Benchmark for CsTmS2 (R-3m)

Lattice constant c. In the lab it is 23.941 Å. Calculations give 23.59 Å with DFT-PBEsol.

Lattice constant a. Measurements give 4.022 Å. Calculations give 4.024 Å with DFT-PBEsol.